Calculated properties

Crystal	Space group	System	Functional	Remark	Theoretical minimum vertical band gap [eV]	measured
AlB5N6	P-62m	-	HSE06@PBE	-	5.263	-
CaZn2O3	P3m1	-	DFT (PBEsol)	-	0.878	-
MgO	F-43m	-	PBE0@PBE	-	6.118	MgO (rock salt, Fm-3m): band gap 7.7 eV
Na3CuBr4	P-43m	-	DFT (r2SCAN)	-	2.148	-
trigonal Ga2AlP3 (gallium aluminum phosphide)	P3m1, no. 156	(0001) biaxial strain, ε = +1%	DFT (r2SCAN)	-	2.142	-
cubic KTaO3 (potassium tantalum oxide)	Pm-3m, no. 221	-	DFT (PBEsol)	-	2.710	smallest direct gap 4.15 eV (295 K, spectroscopic ellipsometry)
CaGaGeH	P3m1	+2% biaxial strain in the (0001) plane, other dimensions held	HSE06@PBE	-	0.925	-
rhombohedral K4InTaCl12 (potassium indium tantalum chloride)	R-3m, no. 166	-	HSE06@PBE	-	3.221	-
BaLiAgGeSe4	I-4	+3% uniaxial strain along [001]	WC	-	0.711	-
trigonal HgMgS2 (mercury magnesium sulfide)	P3m1, no. 156	-2% uniaxial strain parallel to [0001]	PBE0@PBE	-	2.367	-
monoclinic Sr4ScNbSe8 (strontium scandium niobium selenide)	C2/m, no. 12	-	hybrid DFT (HSE06)	-	0.460	-
tetragonal In5AlP6 (indium aluminum phosphide)	P-4m2, no. 115	external pressure of 3 GPa	HSE06@PBE	-	1.929	-
CuPt-ordered Ga2PAs	-	(0001) biaxial strain, ε = +2.25%	DFT (PBE)	-	0.440	GaP0.5As0.5 (alloy, F-43m): smallest direct gap 2.04 eV (polycrystal, 1e+17 carriers per cm³, 300 K, electroreflectance)
W2S3Se	-	two-dimensional (2D) nanosheet, uniaxial ΔL/L_0 = +1% along the in-plane direction orthogonal to a shortest lattice vector	optB88-vdW	-	1.841	-
Ca2NH	P-3m1	-2% uniaxial strain along [0001]	GW (G₀W₀@PBE)	doubtful: the result may have an error that comes from the set-up or the analysis	2.178	-
InGaN2	P3m1	+2% biaxial strain in the (10-10) plane	DFT-LDA	-	0.204	In0.5Ga0.5N (alloy, wurtzite, P63mc): band gap 1.75 eV (film, 295 K, optical absorption)